Calculated properties

At the DFT (PBE) level, ordered Ta0.5Nb0.5Co3 (space group P4/mmm, tetragonal) shows a lattice constant a of 3.632 Å, a lattice constant c of 7.261 Å, a density of 10.88 g/cm³, a mean distance to the nearest neighbour of 2.567 Å, a shortest distance from Co to its first shell of neighbours of 2.566 Å and a longest distance from Co to its first shell of neighbours of 2.569 Å. At the DFT (PBEsol) level, Pb2SnRuO6 (space group P4/mmm, tetragonal) (at 9 GPa) shows a lattice constant a of 3.910 Å, a lattice constant c of 8.021 Å, a density of 9.886 g/cm³, a mean distance to the nearest neighbour of 2.120 Å and a mean distance from the Ru site to its 6 nearest neighbours of 1.959 Å. At the DFT (PBEsol) level, Hf2Nb2TiC5 (space group I4mm, tetragonal) (at 8 GPa) shows a lattice constant a of 3.149 Å, a lattice constant c of 22.15 Å, a density of 9.839 g/cm³, a mean distance to the nearest neighbour of 2.180 Å, a shortest distance from Nb to its first shell of neighbours of 2.115 Å and a longest distance from Nb to its first shell of neighbours of 2.271 Å. According to DFT (PBE), vacancy-ordered double perovskite Cs2TeCl6 (space group Fm-3m, cubic) has a lattice constant a of 10.77 Å, a density of 3.226 g/cm³, a mean distance to the nearest neighbour of 2.842 Å, a shortest distance from Te to its first shell of neighbours of 2.566 Å and a longest distance from Te to its first shell of neighbours of 2.566 Å. In experiments on it, a = 10.45 Å (J1_1 (K2PtCl6 type)) and the density is 3.51 g/cm³ (cubic). At the DFT (PBE) level, Cd2SeTe (space group R3m) (+1.2% biaxial strain in the (0001) plane) shows a lattice constant a of 4.587 Å, a lattice constant c of 21.99 Å, a density of 5.362 g/cm³, a mean distance to the nearest neighbour of 2.740 Å, a shortest distance from Cd to its first shell of neighbours of 2.682 Å and a longest distance from Cd to its first shell of neighbours of 2.864 Å. At the DFT (PBE) level, CoPt3Ni2Si3 (space group P3m1, trigonal) shows a lattice constant a of 3.456 Å, a lattice constant c of 12.83 Å, a density of 10.58 g/cm³ and a mean distance to the nearest neighbour of 2.391 Å. At the DFT (PBE) level, V6Ni7Ga16 (space group Fm-3m) shows a lattice constant a of 11.81 Å. According to DFT (PBEsol), MnP-type NiSi (space group Pnma) has a lattice constant a of 5.139 Å, a lattice constant b of 3.316 Å, a lattice constant c of 5.549 Å, a density of 6.096 g/cm³, a mean distance to the nearest neighbour of 2.266 Å and a shortest distance from Ni to its first shell of neighbours of 2.266 Å. Experimentally, it has a = 5.173, b = 3.338, c = 5.605 Å (diffraction, on the paper's own axes) and a density of 5.927 g/cm³ (X-ray).